DFT results

r2SCANh gives ordered Hg0.75Zn0.25Te in I-42m a calculated energy band gap of 0.46 eV.
r2SCAN meta-GGA predicts that Mo26Ag in Im-3m (no spin) has a calculated energy band gap of 0.00 eV.
an optimally tuned hybrid with spin-orbit coupling predicts that CuCd3AlTe5 in C2221 has a calculated energy band gap of 1.95 eV.
HSE06 hybrid DFT gives Li2Zn2Mo2O9 in P-3c1 a calculated energy band gap of 3.74 eV.
HSE06 hybrid DFT gives BeSiAsP in I2_12_12_1 a calculated energy band gap of 1.50 eV.
an optimally tuned hybrid with spin-orbit coupling predicts that Ag2CuPS4 in I-4 has a calculated energy band gap of 2.59 eV.
HSE06+D3 predicts that Ag2HgGeTe4 in I-4 has a calculated energy band gap of 0.69 eV.
HSE06 hybrid DFT predicts that rock-salt HoSb (remark: 4f levels left out) has a calculated energy band gap of 0.00 eV.
HSE06 hybrid DFT gives TlAgTe in Pnma a calculated energy band gap of 1.11 eV.
HSE06 hybrid DFT gives Y6Bi17PdO36 in P1 a calculated energy band gap of 1.86 eV.
r2SCAN+rVV10 predicts that Sb3AsTe3 in R3m has a calculated energy band gap of 0.00 eV.
HSE06 hybrid DFT gives Sr4CoNbO8 in Cmmm a calculated energy band gap of 3.74 eV.
r2SCAN+rVV10 predicts that Ag8Hg4Sn3TcSe16 in Cm has a calculated energy band gap of 0.00 eV.
HSE06 hybrid DFT predicts that Ca4N2S in Cmcm has a calculated energy band gap of 1.92 eV.
r2SCAN meta-GGA predicts that HfTe5 in Cmcm has a calculated energy band gap of 0.00 eV. As measured, it has a band gap of 0.01 eV (single crystal, 4.2 K, magneto-infrared Landau level spectroscopy).
r2SCAN+rVV10 predicts that Sb2F7 in P21/m has a calculated energy band gap of 4.47 eV.
r2SCAN+U predicts that NbVO4 in P21/c has a calculated energy band gap of 1.26 eV.
HSE06 hybrid DFT gives BaCdAl4O8 in Imm2 a calculated energy band gap of 5.09 eV.
HSE06 hybrid DFT gives Gd2W2O9 in P21/c a calculated energy band gap of 4.74 eV.
r2SCAN meta-GGA predicts that RbCdGe in P21/c has a calculated energy band gap of 0.00 eV.
r2SCAN meta-GGA predicts that Cu2BeGeSe4 in I-42m has a calculated energy band gap of 0.00 eV.
HSE06 hybrid DFT gives ScNb2O6 in P2_1/c a calculated energy band gap of 0.00 eV.
DD-RSH-CAM with spin-orbit coupling predicts that LuBi3O6 in R-3 has a calculated energy band gap of 3.81 eV.
HSE06 hybrid DFT predicts that M'-HoTaO4 (remark: 4f levels left out) has a calculated energy band gap of 5.69 eV.